Computed values

| formula | symmetry | functional | V/N [Å3/atom] | experiment |
|---|---|---|---|---|
| stannite Ag2ZnSnS4 | - | r2SCAN+rVV10 | 22.6 | - |
| monoclinic sodium actinium oxide NaAcO2 | No. 14 | r2SCAN+rVV10 | 15.5 | - |
| monoclinic lanthanum indium bismuth antimonide LaInBiSb | No. 11 | r2SCAN+rVV10 | 30.4 | - |
| hexagonal strontium gold silicide Sr2AuSi3 | No. 191 | revTPSS | 23.2 | - |
| cubic calcium lanthanum cobalt hydride CaLaCo2H6 | No. 225 | r²SCAN | 9.3 | - |
| PbWO4-III | No. 14 | r²SCAN | 14.1 | PbWO4 (I41/a): volume = 14.91 Å³/atom (1 K, diffraction) |
| trigonal lutetium scandium selenide LuSc2Se6 | No. 164 | r2SCAN+rVV10 | 25.9 | - |
| rhombohedral ZnGaPS | No. 160 | r²SCAN | 20.0 | - |
| monoclinic NaCaMgAlS4 | No. 7 | r²SCAN | 21.3 | - |
| rhombohedral Be2Al8SiO16 | No. 160 | r²SCAN | 8.7 | - |
| tetragonal Sc2PSe | No. 123 | r²SCAN | 19.4 | - |
| tetragonal indium bismuth telluride In2BiTe | No. 123 | r2SCAN+rVV10 | 29.8 | - |
| TiV2O7 | C2/c | r2SCAN+U | 18.1 | - |
| KBa2FeGe2O8 | P-3m1 | r2SCAN+U | 15.0 | - |
| trigonal YGeI | No. 164 | r²SCAN | 30.6 | - |
| monoclinic Y-Rh-Au compound Y5RhAu9 | No. 8 | r²SCAN | 20.6 | - |